* In4Ga4P3As5 (Pm, No. 6), Si_As (site 3 of 5), site fraction 1/10: SCAN+rVV10 (remark: doubtful: it includes the strain energy of another functional's geometry) substitution energy 1.52 eV
* MgPt3 intermetallic (Cmmm, No. 65): DFT (r2SCAN) ΔH_f -0.57 eV atom⁻¹ [experiment: MgPt3 (Pm-3m): formation enthalpy = -178 kJ/mol (at 298 K, by solution calorimetry)]
* Ag7In intermetallic (Fm-3m, No. 225), Cd_In, site fraction 1/4: DFT (r2SCAN) (remark: doubtful) substitution energy 0.02 eV
* WTi7Si5Ge3 (Pm), neutral Ti vacancy (site 3 of 7), 32-atom cell, from the pure elements: hybrid DFT (HSE06) (remark: doubtful: it includes the strain energy of another functional's geometry) E_form 2.12 eV
* LaYO2Te (I4mm): MACE-MPA-0 (machine-learned potential) ΔH_f -3.08 eV atom⁻¹
* Ti6FeGe2 (titanium iron germanide) (P-62m, No. 189), neutral Fe_Ge, 27-atom cell, chemical potentials of the pure elements: MACE-MPA-0 (machine-learned potential) (remark: doubtful: it relaxed to a cell whose proportions differ from the given one's by over 8%) E_form 2.08 eV
* CaRuFeSi2 (calcium ruthenium iron silicide) (I-4m2, No. 119), Os_Fe, site fraction 1/5: DFT-PBEsol density of states N(E) averaged over approximately E_F ± 0.4 eV 0.703 states/eV per atom
* BiSO3F (010) (P21/m, No. 11), film 14.2 angstroms in thickness: HSEsol+SOC valence band maximum below the vacuum level 7.20 eV